Simulation summary

## isoferroplatinum (Pt₃Fe)
DFT (PBEsol) results
remark: not the ground state
near-Fermi-level density of states (DOS, window half-width ≈ 0.2 eV): 1.133 states/eV per atom
mean Fermi velocity ⟨v_F⟩: 2.985 10⁵ m/s
spin polarization near E_F: -35.67 %
maximum local spin moment: 3.271 μB
observed: ordered moment 3.3 μB (Cu3Au type, for Fe, 0 K, saturation moment)

## Al1 C2 Mn2 (Cmmm, No. 65)
DFT (PBEsol) results
near-Fermi-level density of states (DOS, window half-width ≈ 0.2 eV): 0.699 states/eV per atom
spin polarization near E_F: -2.18 %
maximum local spin moment: 0.379 μB

## C1 Si3 (R3m, No. 160)
DFT (PBEsol) results
near-Fermi-level density of states (DOS, window half-width ≈ 0.2 eV): 0.231 states/eV per atom
mean Fermi velocity ⟨v_F⟩: 8.306 10⁵ m/s

## Ir1 Mo2 (Fm3̄m, No. 225), under 3 GPa
DFT (PBE) results
near-Fermi-level density of states (DOS, window half-width ≈ 0.2 eV): 0.949 states/eV per atom
mean Fermi velocity ⟨v_F⟩: 3.859 10⁵ m/s

## Ag3 Pd3 Sn2 (Pmm2, No. 25), biaxially strained by +3% in the (001) plane
DFT (PBE) results
near-Fermi-level density of states (DOS, window half-width ≈ 0.2 eV): 0.382 states/eV per atom
average in-plane stress (σ_xx + σ_yy)/2 (tensile > 0): 3.166 GPa

## Cu1 Ni1 Sn2 (P3̄m1, No. 164)
PBE+rVV10L results
near-Fermi-level density of states (DOS, window half-width ≈ 0.2 eV): 0.405 states/eV per atom
mean Fermi velocity ⟨v_F⟩: 8.397 10⁵ m/s

## WHfTe4 (P3m1)
r2SCAN+rVV10 results
near-Fermi-level density of states (DOS, window half-width ≈ 0.2 eV): 0.303 states/eV per atom

## Fe1 Ni6 Pt1 (Pmm2, No. 25), biaxially strained by +0.5% in the (001) plane
DFT (PBEsol) results
near-Fermi-level density of states (DOS, window half-width ≈ 0.2 eV): 1.267 states/eV per atom
spin polarization near E_F: -69.46 %
maximum local spin moment: 2.865 μB
strain energy E_s: 0.646 meV/atom
average in-plane stress (σ_xx + σ_yy)/2 (tensile > 0): 1.791 GPa

## Ba1 Ca1 Ir2 O6 (P4/mmm, No. 123), under 3 GPa
DFT (r2SCAN) results
near-Fermi-level density of states (DOS, window half-width ≈ 0.2 eV): 0.512 states/eV per atom

## Ge1 Ni6 Si1 (P4/mmm, No. 123), under uniaxial strain of +2% in the [001] direction
PW91 results
remark: doubtful
near-Fermi-level density of states (DOS, window half-width ≈ 0.2 eV): 0.481 states/eV per atom

## C2 Ge2 Si3 Sn1 (P3m1, No. 156)
DFT (PBE) results
near-Fermi-level density of states (DOS, window half-width ≈ 0.2 eV): 0.108 states/eV per atom

## C5 Ta4 Zr1 (R3̄m, No. 166), under uniaxial strain of +0.8% in the [0001] direction
DFT (PBEsol) results
near-Fermi-level density of states (DOS, window half-width ≈ 0.2 eV): 0.283 states/eV per atom
strain energy E_s: 1.005 meV/atom
σ (uniaxial, tension positive): 3.481 GPa

## Cr2SeTe (P4mm), on the lattice of Mn2SeTe
DFT-LDA results
near-Fermi-level density of states (DOS, window half-width ≈ 0.2 eV): 0.829 states/eV per atom
mean Fermi velocity ⟨v_F⟩: 2.232 10⁵ m/s
spin polarization near E_F: 53.15 %
maximum local spin moment: 0.384 μB

## C2 Cd1 Sn1 Ti4 (P6̄m2, No. 187), biaxially strained by -1.2% in the (0001) plane
DFT-LDA results
near-Fermi-level density of states (DOS, window half-width ≈ 0.2 eV): 0.409 states/eV per atom
strain energy E_s: 5.529 meV/atom
average in-plane stress (σ_xx + σ_yy)/2 (tensile > 0): -4.471 GPa

## permingeatite (Cu₃SbSe₄)
PBE+D3(BJ) results
near-Fermi-level density of states (DOS, window half-width ≈ 0.2 eV): 0.325 states/eV per atom

## Cl1 Li1 N1 Nb1 (P6̄m2, No. 187), under 6 GPa
DFT (PBE) results
near-Fermi-level density of states (DOS, window half-width ≈ 0.2 eV): 0.491 states/eV per atom

## D022 VNi3 (I4/mmm)
DFT-LDA results
near-Fermi-level density of states (DOS, window half-width ≈ 0.2 eV): 0.667 states/eV per atom
mean Fermi velocity ⟨v_F⟩: 2.737 10⁵ m/s

## EuTlSSe (R3m), on the lattice of YbTlSSe
revPBE results
remark: doubtful
near-Fermi-level density of states (DOS, window half-width ≈ 0.2 eV): 1.065 states/eV per atom
spin polarization near E_F: 71.56 %

## S1 Se1 Ti1, free-standing 2D crystal
DFT (PBE) results
near-Fermi-level density of states (DOS, window half-width ≈ 0.2 eV): 0.237 states/eV per atom

## Cu4 Ni1 (R3̄m, No. 166), under uniaxial strain of -1.2% in the [0001] direction
WC results
near-Fermi-level density of states (DOS, window half-width ≈ 0.2 eV): 0.470 states/eV per atom

## tantalum metal (Im3̄m, No. 229)
DFT (r2SCAN) results
near-Fermi-level density of states (DOS, window half-width ≈ 0.2 eV): 1.256 states/eV per atom
mean Fermi velocity ⟨v_F⟩: 6.175 10⁵ m/s

## Co2 Ge1 Si1 (P4/mmm, No. 123), keeping the Ru₂GeSi lattice
WC results
near-Fermi-level density of states (DOS, window half-width ≈ 0.2 eV): 0.685 states/eV per atom
mean Fermi velocity ⟨v_F⟩: 3.070 10⁵ m/s
spin polarization near E_F: -44.62 %
maximum local spin moment: 0.710 μB

## Fe1 Mn6 N2 Pt1 (P4/mmm, No. 123)
LAK results
near-Fermi-level density of states (DOS, window half-width ≈ 0.2 eV): 0.582 states/eV per atom
spin polarization near E_F: -7.41 %
maximum local spin moment: 3.610 μB

## Ge2 La1 Mn2 (I4/mmm, No. 139)
DFT (PBEsol) results
near-Fermi-level density of states (DOS, window half-width ≈ 0.2 eV): 0.682 states/eV per atom
spin polarization near E_F: -32.02 %
maximum local spin moment: 2.118 μB
observed: ordered moment 3 μB (for Mn, 2 K, neutron diffraction)